Simulation summary

Hf₄CN (I4̄m2) by DFT (PBEsol) -> density of states within about 0.2 eV of the Fermi energy 0.399 states/eV per atom
PdNi₂B (Cmcm), (001) in-plane biaxial strain of +1% by WC -> density of states within about 0.2 eV of the Fermi energy 0.657 states/eV per atom
MgRh₂S₄ (Fd3̄m), fixed MnRh₂S₄ cell by AM05+SOC -> calculated Eg (direct) 0.885 eV
Mn₃GaVSe₈ (R3m) by DFT (r2SCAN) (remark: doubtful: it includes the strain energy of another functional's geometry) -> formation enthalpy -0.68 eV atom⁻¹
InTa₃Bi₅ (P6/mmm), (101̄0) in-plane biaxial strain of -2% by CHGNet 0.3.0 (machine-learned potential) -> strain energy 3.199 meV/atom, average in-plane stress (σxx + σyy)/2 (tensile > 0) -0.904 GPa
Ni₃Sb (P6₃/mmc), under 10 GPa by hybrid DFT (HSE06) -> density of states within about 0.2 eV of the Fermi energy 0.478 states/eV per atom
VNi₆Si (P4/mmm) by MS0 -> density of states within about 0.2 eV of the Fermi energy 0.692 states/eV per atom
Nb4Au3 (P6/mmm) by hybrid DFT (HSE06) -> compression modulus 191 GPa
Co₂Sn₃Pb (Fmm2) by DFT (r2SCAN) -> mass density 10.10 g cm⁻³, mean distance to the closest neighbouring atom 2.723 Å, unit cell dimension a 5.491 Å, cell parameter along the b axis 9.083 Å, c lattice constant 8.983 Å, average nearest-neighbor distance at the 10-coordinate Co site 2.747 Å
La2Cr2CSi2 (I4/mmm) by DFT (PBEsol) -> density of states within about 0.2 eV of the Fermi energy 0.892 states/eV per atom
Mg₃WPt₁₂ (P4/mmm) by SevenNet-l3i5 (machine-learned potential) -> formation enthalpy -0.53 eV atom⁻¹
Mg₃HfTi₂Ni₆ (Cmmm) by DFT (r2SCAN) -> density of states within about 0.4 eV of the Fermi energy 0.666 states/eV per atom
C2H10N2Te5 (P21212) by HSE06+D3(BJ) (remark: doubtful: it includes the strain energy of another functional's geometry) -> formation enthalpy 0.08 eV atom⁻¹
Ga2AlP3 (Cm), at 2 GPa by PBEsol+D3 -> calculated Eg (direct) 1.550 eV
L12 Pd₃Sn, (001) in-plane biaxial strain of -1% by DFT-LDA -> atomic volume 15.2 Å^3/atom [experimental value: unstrained Pd3Sn (Pm-3m): volume = 15.61 Å³/atom (diffraction)]
Mn₆S₃SeTe₂ (Cm) by DFT (r2SCAN) (remark: doubtful: it includes the strain energy of another functional's geometry) -> formation enthalpy -0.80 eV atom⁻¹